Computed values

PET-MAD-S 1.6 (machine-learned potential) run on Cd₃Hg₂S₄Te [Imm2, #44], +3% equibiaxial strain in (100), other strain components zero (remark: without LO-TO splitting) finished: highest optical phonon frequency at Γ = 244 cm⁻¹
GLLB-SC run on Rb₂PdAsP [P2₁/m, #11] finished: calculated band gap = 2.1 eV
DFT-r2SCAN run on CdMg₃ZnS₂Te₃ [Cm, #8], biaxially strained by -0.8% in the (001) plane finished: calculated band gap = 1.7 eV
TPSS run on TiRuV2N4 [P3m1] finished: near-Fermi-level density of states (DOS, window half-width ≈ 0.2 eV) = 0.532 states/eV per atom
DFT-r2SCAN run on Pt5Au [P-62m] (remark: doubtful) finished: intraband plasma frequency ωp (E ∥ ab) = 5.930 eV
DFT-HSE06 run on SrCaSn₂Te₃S [Pm, #6] finished: directional harmonic mean hole mass ⟨1/mh*⟩⁻¹ = 0.376 mₑ, excess enthalpy over a mechanical mixture of P2/m SrCaSn₂Te₄ and P2/m SrCaSn₂S₄ = 25.24 meV/atom
BLYP run on CoPtSi4 [P4/mmm], at 3 GPa finished: near-Fermi-level density of states (DOS, window half-width ≈ 0.2 eV) = 0.238 states/eV per atom
LAK run on RbLiGeF₆ [P312, #149] finished: volume per atom = 15 A^3/atom
r²SCAN-L run on BaPbCl4 [P4/mmm] finished: electron band mass = 0.48 mₑ
GW (G₀W₀@r²SCAN) run on CdI2-type hafnium disulphide, +1.5% equibiaxial strain in (0001), other strain components zero finished: calculated band gap = 2.3 eV; vs observed: HfS2 (P-3m1): band gap 1.96 eV (n-type)
DFT-HSE06 run on PtB (platinum monoboride) [Cmcm, #63] finished: minimum optical phonon frequency ω_min at the Γ point (imaginary modes negative) = -56.42 cm⁻¹
rVV10 run on Ga₄TeSeS₂ [R3m, #160] (remark: without LO-TO splitting) finished: highest optical phonon frequency at Γ = 301 cm⁻¹
DFT (LDA) run on WVN [P3m1, #156] finished: calculated band gap = 0.0 eV
DFT-HSE06 run on TaAg₃Zn₂ [P4/mmm, #123] finished: E_f = 0.1 eV/atom
DFT-r2SCAN run on Zr₅CN₄ [P-6m2, #187], fixed Nb₅CN₄ cell finished: near-Fermi-level density of states (DOS, window half-width ≈ 0.2 eV) = 0.514 states/eV per atom
SCAN+rVV10 run on La2Ir3Ga [R-3m] finished: calculated band gap = 0.0 eV
DFT-PBEsol run on CdSiP₂ (cadmium silicon phosphide) [I-42d, #122], under 0.5 GPa finished: minimum optical phonon frequency ω_min at the Γ point (imaginary modes negative) = 62.69 cm⁻¹, κl,avg (300 K) = 11.93 W/(m K), lattice thermal conductivity perpendicular to the c axis at 300 K = 12.36 W/(m K), phonon thermal conductivity along the c-axis at 300 K = 11.08 W/(m K), average κL at 300 K (isotopically pure) = 12.29 W/(m K); vs observed: CdSiP2 (I-42d) at ambient pressure: thermal conductivity 13.6 W/(m K) (295 K); CdSiP2 (chalcopyrite, I-42d) at ambient pressure: thermal conductivity 13.6 W/(m K) (single crystal)
DFT-PBEsol run on Cd4SeS3 [Amm2] (remark: doubtful) finished: mean electronic dielectric constant ε∞ = 6.279, polarization-averaged long-wavelength refractive index = 2.506; vs observed: CdSe0.25S0.75 (alloy, P63mc): refractive index 2.32 (film, transmission)
BLYP run on Pt₃Au₂ [R-3m, #166], applied [11-20]–[0001] shear of +4.5% finished: calculated band gap = 0.0 eV
DFT-PBEsol run on Hf2Zr2CN3 [Pmmm] finished: Debye temperature from elastic constants = 596.4 K
PET-MAD-S 1.6 (machine-learned potential) run on K₂HgSiSe₄ [I-42m, #121], -2.4% strain applied along the [001] axis finished: volume per atom = 27 A^3/atom
SevenNet-l3i5 (machine-learned potential) run on TiTa2Cr [P4/mmm] finished: minimum optical phonon frequency ω_min at the Γ point (imaginary modes negative) = 71.52 cm⁻¹
DFT-PBEsol run on MgSbAs [Pna2₁, #33] finished: E_f = -0.2 eV/atom
DFT-r2SCAN run on GaAl4N5 [Immm] finished: electron band mass = 0.55 mₑ